First-principles data

Compound, Space group, System, Functional, Computed smallest direct gap [eV], lab value
glaserite-type K3NaO8Se2, -, "uniaxial ε_[1-100] = +3%, ε⊥ = 0", HSE06@PBE, 5.902, -
RbBe2BO3F2, R32, -3.6% biaxial strain in the (0001) plane, r2SCAN meta-GGA, 6.437, unstrained RbBe2BO3F2 (R32): optical gap 7.75 eV (UV absorption edge)
Bi2CaO6Sn, R-3, -, HSE06 hybrid DFT, 3.982, -
InKOS, Pmm2, -, DFT (PBE), 0.396, -